Calculated properties

LaRuSi2 (space group P21/m), (010) surface, 4.1 Å film
functional: r2SCAN+SOC
remark: doubtful: it includes the strain energy of another functional's geometry
surface energy: 1.36 J/m2

lithium bismuth zirconium oxide LiBiZr₂O₆ (space group #146), F_O (site 2 of 2), 8.33% F doping
functional: mBJ
net spin moment of the cell: 1 μB
largest spin moment on one atom: 0.580 μB

strontium tin oxide Sr₂Sn₃O₈ (space group #12), (110) surface, d_slab = 5.6 Å
functional: PBEsol
ionization energy: 5.39 eV

Co₃Al intermetallic (space group #187), (112̄0) surface, d_slab = 3.8 Å
functional: PBEsol+SOC
work function: 4.31 eV

2H-gallium(II) sulfide, Zn_S, 6.25% Zn doping
functional: HSE06
calculated widest gap near the Fermi level: 0.321 eV
calculated gap between filled and empty levels: 0.000 eV
observed: undoped GaS (beta polytype, hexagonal, P63/mmc): band gap = 2.59 eV (77 K)

Ti₄C₂PSe (space group #187), P_Se⁰, 32-atom supercell, referenced to the pure elements
functional: LDA
remark: doubtful: it includes the strain energy of another functional's geometry
defect formation energy: 0.57 eV

ordered Ba₀.₂₅Sr₀.₇₅Po (space group #221)
functional: PBEsol+D3
volume: 39.1 Å³/atom

Sc₄Sb₃Se (space group #25), V_Se⁰, 32-atom host supercell
functional: r2SCAN+SOC
density of states within about 0.4 eV of the Fermi level: 0.439 states/eV per atom